First-principles data

Formula & lab value & Theory & Elastic constant C44 [GPa] & Poisson's ratio (Hill average) & Longitudinal speed of sound in a polycrystal [km/s] & Transverse speed of sound in a polycrystal [km/s] & Elastic Debye temperature [K] \\
\hline
anti-La2O3-type Mg$_{3}$Sb$_{2}$ & longitudinal speed of sound = 3.79 km/s, transverse speed of sound = 1.98 km/s, Debye temperature = 241 K (single crystal, calorimetric, T^3 term of low-temperature heat capacity) & DFT (LDA) & 17.87 & 0.312 & 4.266 & 2.228 & 252.7 \\